First-principles data

Q: What does SevenNet-l3i5 (machine-learned potential) give for RuWCN in P3m1 (remark: without LO-TO splitting)?
A: The top zone-centre optical mode is 867 cm⁻¹.

Q: What does MACE-MPA-0 (machine-learned potential) give for MnSnBi in Fmmm (remark: without LO-TO splitting)?
A: The top zone-centre optical mode is 164 cm⁻¹.

Q: What does GGA-PBEsol give for TiZrCN in P4/mmm (+1.5% axial strain in the [100] direction) (remark: without LO-TO splitting)?
A: The top zone-centre optical mode is 606 cm⁻¹.

Q: What does vdW-DF-cx give for CdZnSe2 in R3m (remark: without LO-TO splitting)?
A: The top zone-centre optical mode is 223 cm⁻¹.

Task: estimate the GGA-PBEsol result for CaCu5-type SrCu5 (-3% equibiaxial strain in (0001)) (remark: without LO-TO splitting).
Answer: top zone-centre optical mode 254 cm⁻¹

Q: What does Tersoff (force field) give for GeSi3 in P-4m2 (remark: without LO-TO splitting)?
A: The top zone-centre optical mode is 518 cm⁻¹.
When Si0.75Ge0.25 (diamond-type random alloy, Fd-3m) is measured, the highest zone-centre phonon is 502 cm⁻¹ (film, 300 K, Raman scattering).

Q: What does LDA give for PbSnSSe in Pmm2 (-2.25% biaxial strain in the (001) plane) (remark: without LO-TO splitting)?
A: The top zone-centre optical mode is 155 cm⁻¹.

Q: What does GGA-PBE give for Cd2SeTe in P3m1 (+2.25% equibiaxial strain in (0001)) (remark: without LO-TO splitting)?
A: The top zone-centre optical mode is 161 cm⁻¹.

Q: What does MACE-MPA-0 (machine-learned potential) give for Zn4SSeTe2 in P2/m (remark: without LO-TO splitting)?
A: The top zone-centre optical mode is 184 cm⁻¹.

Q: What does GFN1-xTB (tight binding) give for SiGe in R-3m (remark: without LO-TO splitting)?
A: The top zone-centre optical mode is 390 cm⁻¹.
When Si0.5Ge0.5 (diamond-type random alloy, Fd-3m) is measured, the highest zone-centre phonon is 490 cm⁻¹ (film, 300 K, Raman scattering).

Q: What does GGA-PBEsol give for Na2ZnHfO4 in C2/m (strained +1.2% in shear between [010] and [100]) (remark: without LO-TO splitting)?
A: The top zone-centre optical mode is 603 cm⁻¹.

Q: What does GGA-PBE give for YAlN2 in P3m1 (remark: without LO-TO splitting)?
A: The top zone-centre optical mode is 740 cm⁻¹.

Q: What does PET-OMat-S (machine-learned potential) give for K2SBr3I3 in R3m (remark: without LO-TO splitting)?
A: The top zone-centre optical mode is 271 cm⁻¹.

Task: estimate the GGA-PBEsol result for zircon-type lutetium orthovanadate in I41/amd (remark: without LO-TO splitting).
Answer: top zone-centre optical mode 905 cm⁻¹
Experiment gives it a highest zone-centre phonon of 899 cm⁻¹ (Raman).

Q: What does PET-OMat-S (machine-learned potential) give for Ti2NBr in P-6m2 (-2% equibiaxial strain in (0001)) (remark: without LO-TO splitting)?
A: The top zone-centre optical mode is 463 cm⁻¹.

Task: estimate the PET-OMat-S+D3(BJ) (machine-learned potential) result for tin monoxide (SnO) in Pmn21 (+0.5% axial strain in the [001] direction) (remark: without LO-TO splitting).
Answer: top zone-centre optical mode 465 cm⁻¹